monoclinic CuO | revPBE | spin moment at the Cu site: 0.00 Bohr magnetons [experimental value: ordered moment = 0.6 μB (for Cu, approximate)]
chalcocyanite (CuO4S) | vdW-DF2 | spin moment at the Cu site: 0.58 Bohr magnetons [experimental value: ordered moment = 0.8 μB (CuO4S type, for Cu, neutron diffraction)]
haydeeite (Cl2Cu3H6MgO6) | DFT-PBE | spin moment at the Cu site: 0.61 Bohr magnetons
YBCO (Ba2YCu3O7) | r²SCANh | spin moment at the Cu site: 0.59 Bohr magnetons
CuSO4·5H2O [P-1] | DFT-PBE | spin moment at the Cu site: 0.69 Bohr magnetons
inverse spinel CuFe2O4 [Imma] | PBE+D3 (remark: D3 may have made this false) | spin moment at the Cu site: 0.47 Bohr magnetons | spin moment at the Fe site: 3.45 Bohr magnetons
CdCu3O12Ti4 [#204] | B3LYP | spin moment at the Cu site: 0.70 Bohr magnetons
green phase BaCuO5Sm2 | r²SCAN+D3 (remark: 4f moments left out) | spin moment at the Cu site: 0.63 Bohr magnetons
T′-phase CuNd2O4 | DFT-PBE (remark: 4f moments left out) | spin moment at the Cu site: 0.00 Bohr magnetons [experimental value: ordered moment = 0.46 μB (for Cu, 80 K, neutron powder diffraction)]
trippkeite As2CuO4 | DFT-PBE | spin moment at the Cu site: 0.61 Bohr magnetons
Cu4O3 [I41/amd] | DFT-r2SCAN | spin moment at the Cu site: 0.57 Bohr magnetons [experimental value: ordered moment = 0.46 μB (for Cu, on Cu²⁺, the only magnetic site, by neutron diffraction, on a natural single crystal)]
francisite (BiClCu3O8Se2) | r²SCAN0 | spin moment at the Cu site: 0.79 Bohr magnetons
CuAl2O4 [Fd-3m] | DFT-HSE06 | spin moment at the Cu site: 0.78 Bohr magnetons
monoclinic CuF2 | revTPSS | spin moment at the Cu site: 0.68 Bohr magnetons [experimental value: ordered moment = 0.75 μB (for Cu, at 1.9 K, by neutron diffraction, on a powder)]
CuB2O4 [I-42d] | BLYP | spin moment at the Cu site: 0.63 Bohr magnetons
perovskite KCuF3 [I4/mcm] | BEEF-vdW | spin moment at the Cu site: 0.62 Bohr magnetons [experimental value: ordered moment = 0.49 μB (for Cu, neutron diffraction)]